Simulation summary

We ran PBE on PbGeTe2 (R3m) and found that its ρ is 7.05 g/cm³, its energy relative to competing phases is 26 meV atom⁻¹ and its cohesive energy is 3.10 eV per atom.

We ran HSE06 on La2Th2O7 (P-4m2, no. 115) and found that its computed direct gap Eg^dir is 4.25 eV.

We ran r2SCAN+U on NaV2Br6 (Fdd2, no. 43) and found that its volume per atom is 28.6 Å³ per atom.

We ran PBE, unrelaxed on RbMn2ScTe4 (Cmme, no. 67) and found that its average altermagnetic spin splitting (PBE) is 0.074 eV, its maximal altermagnetic spin-splitting energy at the GGA-PBE level is 0.37 eV and its largest on-site moment m_max in GGA-PBE is 4.05 Bohr magnetons.

When Sr2CrRuO6 (Fm-3m) is calculated with r2SCAN, the computed band gap is 0.62 eV.

When NaY2NbO6 (R3, no. 146) is calculated with r2SCANh, the computed band gap is 4.91 eV.

When Li2CoRhS4 (C2/c) is calculated with r2SCAN, the net magnetization is 0.00 μ_B/atom.

When LiSO3F (lithium fluorosulfate) (C2/m, no. 12) is calculated with DD-RSH-CAM, the computed excess of the smallest direct bandgap over the fundamental bandgap at the DD-RSH-CAM level is 0.00 eV.

When Sr6SbAsN2 (Fm-3m, no. 225) (without spin polarization) is calculated with r2SCAN+rVV10, the heat of formation is -1.14 eV per atom.

We ran r2SCAN+rVV10 on BaAl4Te7 (Pmn2_1, no. 31) and found that its net magnetization is 0.00 μ_B/atom.

When KLiNi2O4 (C2/m, no. 12) is calculated with r2SCAN, the computed band gap is 0.29 eV.

When Zr3Te3SeS (R-3m, no. 166) is calculated with r2SCAN, the ρ is 5.86 g/cm³, the energy relative to competing phases is 34 meV atom⁻¹, the cohesive energy is 5.00 eV per atom and the N(EF) is 0.25 per eV per atom.

We ran r2SCAN on ZrV2H4 (I41/a) and found that its ρ is 5.64 g/cm³, its energy relative to competing phases is 32 meV atom⁻¹, its cohesive energy is 3.86 eV per atom and its N(EF) is 0.47 per eV per atom.

When chalcopyrite zinc tin diphosphide (I-42d, no. 122) is calculated with r2SCAN+rVV10, the net magnetization is 0.00 μ_B/atom.

We ran r2SCAN on ThFe2Si2 (Fmmm, no. 69) and found that its net magnetization is 0.00 μ_B/atom.

We ran r2SCAN+D3 on Hg3Te2Cl2 (I2_13, no. 199) and found that its ρ is 7.55 g/cm³ and its energy relative to competing phases is -55 meV atom⁻¹. Experimentally, Hg3Te2Cl2 (I213) has a density of 7.12 g/cm³ (powder).

When RuOsIr2 (R-3, no. 148) is calculated with r2SCAN, the volume per atom is 14.0 Å³ per atom.

We ran HSE06 on TlInSi2Se6 (P1, no. 1) and found that its computed band gap is 3.23 eV.

When Li5Mo3Ir7 (P3m1, no. 156) is calculated with PBE, the net magnetization is 0.00 μ_B/atom.

When NaScSiO4 (R-3, no. 148) is calculated with r2SCAN, the net magnetization is 0.00 μ_B/atom.

When Ac2CoInO6 (Fm-3m, no. 225) (without spin polarization) is calculated with r2SCAN+U, the heat of formation is -2.66 eV per atom.

When BaFePdAs2 (I4/mmm, no. 139) is calculated with r2SCAN, the maximum atomic magnetic moment μ_max is 2.93 Bohr magnetons, the μ0M is 0.00 T, the magnitude of the spin polarisation of the Fermi-level density of states is 0.0 % and the magnetic energy difference ΔE = E_other − EFM (lowest-energy other order) is -261.3 meV per magnetic atom.

We ran r2SCAN+D4 on GaI2Br (P21/c) and found that its lattice energy is 101.2 kJ mol⁻¹.

When ZnPdF6 (R-3, no. 148) (compare: mixture) is calculated with RPBE, the volume V from the Hammer–Hansen–Nørskov functional (RPBE) is 14.07 Å³ per atom and the ΔEf (RPBE) is -1.587 eV per atom. Experimentally, it has a volume of 12.10 Å³/atom (diffraction).

When Cs2CoO3 (C2/m, no. 12) is calculated with r2SCAN+U, the volume per atom is 22.0 Å³ per atom.

When KNaF2 (Pnma, no. 62) is calculated with r2SCAN, the ρ is 2.64 g/cm³, the energy relative to competing phases is 54 meV atom⁻¹ and the cohesive energy is 3.81 eV per atom.

We ran r2SCAN on Hf4Os2Ir5Ge6 (I4/mmm, no. 139) and found that its ρ is 15.27 g/cm³, its energy relative to competing phases is 6 meV atom⁻¹, its cohesive energy is 6.61 eV per atom and its N(EF) is 0.61 per eV per atom.

We ran r2SCAN on Au3Zn (I4/mmm, no. 139) and found that its modulus of rigidity is 30 GPa and its elastic modulus is 84 GPa.

We ran r2SCAN+U on KCr2F6 (I-4m2, no. 119) and found that its maximum atomic magnetic moment μ_max is 3.10 Bohr magnetons, its μ0M is 0.00 T and its magnetic energy difference ΔE = E_other − EFM (lowest-energy other order) is -12.8 meV per magnetic atom.

We ran r2SCAN on InAlAs2 (R3m, no. 160) and found that its ρ is 4.74 g/cm³, its energy relative to competing phases is 27 meV atom⁻¹ and its cohesive energy is 3.41 eV per atom.

We ran PBE on CrSCl (chromium thiochloride) (P1, no. 1) and found that its maximum atomic magnetic moment μ_max is 2.75 Bohr magnetons, its μ0M is 0.57 T and its magnetic energy difference ΔE = E_other − EFM (lowest-energy other order) is 13 meV per magnetic atom.

When CoCrO(PO4) (C2/c, no. 15) is calculated with r2SCAN+U, the energy relative to competing phases is 6 meV atom⁻¹.